## Bi1 C2 Y4 Zn1 [P-6m2], (11-20) surface plane, slab thickness = 5.4 Å
DFT (r2SCAN) results
γ_surf: 1.21 J/m^2

## Li2UN2 [P-3m1], (10-11) surface, 10.5 Å film
DFT-PBEsol results
mean NN distance: 2.147 Å
extent of the slab's atomic coordinates along the surface normal: 9.447 Å
shortest interatomic distance: 2.073 Å

## InSnTe, Ga substituting for Sn in a sheet, 1 in 8
DFT (r2SCAN) results
lattice constant a: 4.410 Å
thickness t measured between outermost atomic centres: 9.333 Å
average nearest-neighbor distance at the 4-coordinate dopant site: 2.638 Å
ΔA_atom/A_atom: -2.881 %

## Ge1 Hf6 Sn2, thin film exposing the (10-10) face, slab thickness of about 13 Å, indexed in the ordered cell, Sn atoms nearest the surface replaced with Zn
DFT (r2SCAN) results
D(E) averaged from about 0.2 eV below to about 0.2 eV above E_F: 0.973 states/eV per atom

## Ag2 La1 Zn2 [I4/mmm], (100) surface plane, slab thickness = 6.4 Å
r2SCAN+SOC results
γ_surf: 0.99 J/m^2

## As1 Fe1 Mn1 [P-62m], (10-10) surface plane, slab thickness = 16.1 Å
DFT-PBEsol results
total magnetic moment per atom: 1.51 μ_B/atom

## Mo1 N2 Ti1 [P-3m1], (10-10) surface plane, slab thickness = 7.4 Å
DFT (LDA) results
remark: doubtful: it includes the strain energy of another functional's geometry
γ_surf: 2.46 J/m^2

## Be1 P2 [C2/c], aluminum substituting for phosphorus (Al_{P}) (site 1 of 5), substituted fraction x = 1/16
vdW-DF2 results
remark: doubtful: it includes the strain energy of another functional's geometry
substitution energy E_sub: 1.60 eV

## Ag2 Cu1 Mg1 [I4/mmm], (100) surface plane, slab thickness = 6.0 Å
PET-MAD-S 1.6 (machine-learned potential) results
γ_surf: 1.14 J/m^2

## HgZn2S2Se [P3m1]
DFT (LDA) results
m_h* (harmonic average over directions): 0.141 mₑ

## F4 Pb1 Pd1 [I4/mcm], neutral interstitial palladium (Pd_{i}), relative to the pure elements, supercell of 24 atoms
optB88-vdW results
remark: doubtful: it includes the strain energy of another functional's geometry
defect formation enthalpy ΔH_f: 2.29 eV

## Ta4Si3 [I4/mmm]
DFT (r2SCAN) results
lattice constant a: 3.380 Å
lattice parameter c: 19.52 Å
density: 12.03 g/cm³
mean NN distance: 2.714 Å
mean separation ⟨d⟩ between tantalum and its 10 closest neighbors: 2.784 Å

## Ca1 Mn1 O1 S1 [Cmc2_1], neutral vacant sulfur site (Va_{S}), periodic cell with 32 atoms
DFT-PBEsol results
remark: not the ground state
calculated largest eigenvalue gap in the neighborhood of the Fermi level: 0.339 eV
calculated HOMO-LUMO energy gap ΔE_HL: 0.339 eV

## V2 W1, thin film exposing the (10-10) face, thickness ≈ 11 Å, indexed as {211} in the underlying cubic cell, Nb substituted for the outermost V
HISS+SOC results
work function Φ: 3.30 eV

## Hf1 O6 Sr4 [R-3c], neutral vacant strontium site (Va_{Sr}) (8-fold site), periodic cell with 44 atoms
v2-sregTM results
cell spin magnetic moment: 1.999 μ_B
highest spin moment of any atom: 0.368 μ_B

## Bi2 Fe1 Mg1 O6 [R3], scandium substituting for magnesium (Sc_{Mg}), substituted fraction x = 1/4
DFT (r2SCAN) results
D(E) averaged from about 0.4 eV below to about 0.4 eV above E_F: 0.070 states/eV per atom
spin polarization near the Fermi level: 0.00 %
cell spin magnetic moment: 17 μ_B
highest spin moment of any atom: 3.977 μ_B

## ordered Hf1.5Zr0.5BiAs [P3m1], (11-20) surface plane, slab thickness = 7.8 Å
DFT-PBEsol results
D(E) averaged from about 0.2 eV below to about 0.2 eV above E_F: 0.681 states/eV per atom

## polar orthorhombic ZrO2, vanadium substituting for zirconium, substituted fraction x = 1/16
hybrid DFT (HSE06) results
calculated largest eigenvalue gap in the neighborhood of the Fermi level: 3.385 eV
calculated HOMO-LUMO energy gap ΔE_HL: 3.385 eV
cell spin magnetic moment: 1 μ_B
highest spin moment of any atom: 0.822 μ_B
expt.: undoped ZrO2 (P21/c): band gap 5.5 eV

## MgLa2Sn9 [P4/mmm], neutral Sn vacancy (site 2 of 4), 24-atom cell
r2SCAN+SOC results
D(E) averaged from about 0.4 eV below to about 0.4 eV above E_F: 0.507 states/eV per atom

## Cu5 Pd1 Ti1 Y1 [Pmm2]
MS-PBEl results
D(E) averaged from about 0.4 eV below to about 0.4 eV above E_F: 0.574 states/eV per atom

## N1 Pt1 Zr3 [Cmcm], neutral vacant zirconium site (Va_{Zr}) (15-fold site), periodic cell with 30 atoms
DFT-PBEsol results
D(E) averaged from about 0.4 eV below to about 0.4 eV above E_F: 0.661 states/eV per atom

## CrCo7 [Fm-3m]
DFT (r2SCAN) results
lattice constant a: 7.080 Å

## Mn1 Mo2 V6 [C2/m], (010) surface plane, slab thickness = 4.3 Å
DFT (r2SCAN) results
mean NN distance: 2.450 Å
extent of the slab's atomic coordinates along the surface normal: 2.224 Å
shortest interatomic distance: 2.422 Å

## CoCNO2H5Cl2 [C2/c], neutral N vacancy, 48-atom cell
r2SCAN+rVV10 results
average outward breathing displacement of the defect's nearest neighbours: -0.211 Å
displacement d_max of the most displaced host atom: 1.249 Å